Calculated properties

At the rVV10 level, orthorhombic CH4N2Se (#26) shows a mean electron mass of 2.07 m_e. At the mBEEF level, C6H2B2F2Se4 (P-1) (remark: doubtful) shows a mean electron mass of 1.23 m_e. According to rev-vdW-DF2, monoclinic W4SeTe7 (#6) (remark: doubtful) has a mean electron mass of 0.46 m_e. According to r2SCAN, orthorhombic MgCdSe2 (#38) has a mean electron mass of 0.19 m_e. At the rVV10 level, urea (CH4N2O) (P-421m) (at 3 GPa) shows a mean electron mass of 0.73 m_e. According to LDA, rhombohedral CsLiTlBi (#160) (remark: doubtful: the gap is so narrow that the bands may be inverted) has a mean electron mass of 0.24 m_e. According to r2SCAN+D3(BJ), trigonal Sn2S3Se (#156) ((0001) biaxial strain, ε∥ = +3%, ε⊥ = 0) has a mean electron mass of 0.42 m_e. According to r2SCAN+D3(BJ), triclinic C6H4F4Br2N2 (#2) (in the unit cell of C6H4F4I2N2) (remark: doubtful) has a mean electron mass of 6.51 m_e. According to PBEsol, orthorhombic CsRb3P2I10 (#25) (remark: doubtful) has a mean electron mass of 0.50 m_e. At the HSE06 level, monoclinic Mg4CdZnS6 (#10) (at p = 2 GPa) shows a mean electron mass of 0.31 m_e. According to r2SCAN, Na2InGaTe4 (I-42m) has a mean electron mass of 0.16 m_e. According to HISS, PbSnS2 (Amm2) (-1% biaxial strain in the (001) plane) has a mean electron mass of 0.20 m_e. According to r2SCAN+D3(BJ), C7H6As2 (P21) (on the lattice of C7H6P2) has a mean electron mass of 1.86 m_e. According to HSE06, triclinic C9Fe3O9Te2 (#2) (at p = 1.5 GPa) has a mean electron mass of 3.66 m_e. At the PBEsol level, tetragonal Pb2HFBr2 (#115) (remark: doubtful: it relaxed to a cell whose proportions differ from the given one's by over 8%) shows a mean electron mass of 0.33 m_e. According to PBEsol, monoclinic CaSF (#12) has a mean electron mass of 0.91 m_e. At the r2SCAN level, trigonal bismuth sulfide (#159) (under biaxial strain of +1.6% in the (0001) plane) shows a mean electron mass of 0.27 m_e. Experimentally, Bi2S3 (Pnma) has an electron mass of 0.76 m_e (polycrystal, 3.4e+19 carriers per cm³, 295 K). At the r2SCAN level, orthorhombic Ge2SnSiO8 (#44) shows a mean electron mass of 0.28 m_e. According to r2SCAN, orthorhombic MgZn4O5 (#71) (under biaxial strain of +1% in the (001) plane) has a mean electron mass of 0.24 m_e. At the r2SCAN+D3(BJ) level, SrPtCl6 (R-3m) (on the lattice of SrPtBr6) (remark: doubtful) shows a mean electron mass of 0.65 m_e. At the HSE06 level, rhombohedral Pb4MgS2Se3 (#166) shows a mean electron mass of 0.25 m_e. At the HSE06 level, rhombohedral Ba2SrTa2O8 (#166) (in the unit cell of Ba2SrV2O8) shows a mean electron mass of 0.43 m_e. At the LDA level, rhombohedral BaIn2SnO6 (#148) (in the unit cell of SrIn2SnO6) shows a mean electron mass of 0.32 m_e. At the vdW-DF2 level, orthorhombic Ca2PtO4 (#65) shows a mean electron mass of 1.24 m_e.